Calculated properties

According to rev-vdW-DF2, B2 RhGa has a formation enthalpy of -0.65 eV per atom. Measurements on RhGa (Pm-3m) find a formation enthalpy of -146 kJ/mol (give or take 0.024, by direct synthesis calorimetry).
At the GGA-PBEsol level, ordered HgGe0.5Si0.5As2 (P1) shows a volumetric mass density of 6.669 g/cm³, a mean nearest-neighbour (NN) spacing of 2.438 Å, a lattice constant a of 7.146 Å, a unit-cell parameter b of 7.161 Å and a lattice parameter c of 8.279 Å.
At the GGA-PBEsol level, Zn2TiSe4 (I-42m) (remark: without LO-TO splitting) shows a highest optical phonon frequency at Γ of 331 cm^-1.
According to GGA-PBEsol, Hf3Zr2WN6 (P3m1) (remark: without LO-TO splitting) has a highest optical phonon frequency at Γ of 641 cm^-1.
At the r²SCAN level, Ag2Cu2Zn (R-3m) shows a density of states N(E) averaged over approximately EF ± 0.2 eV of 0.270 states/eV per atom.
According to LAK, ordered Ga0.5Al0.5N (P3m1) (P3m1 order with 38% unlike pairs) (remark: doubtful: it includes the strain energy of another functional's geometry) has a total energy with respect to the P3m1 configuration with 25% unlike-atom pairs of 0.631 meV atom⁻¹.
At the MS-B86bl level, Fe2Ni12GaSn (I4/mmm) shows a density of states N(E) averaged over approximately EF ± 0.4 eV of 0.584 states/eV per atom, a near-EF spin polarization of -43.94 % and a maximum local spin moment of 3.078 μ_B.
According to HSE06, Ru4PtNi (Cm) (Cm order with 38% unlike pairs) has a density of states N(E) averaged over approximately EF ± 0.4 eV of 0.843 states/eV per atom.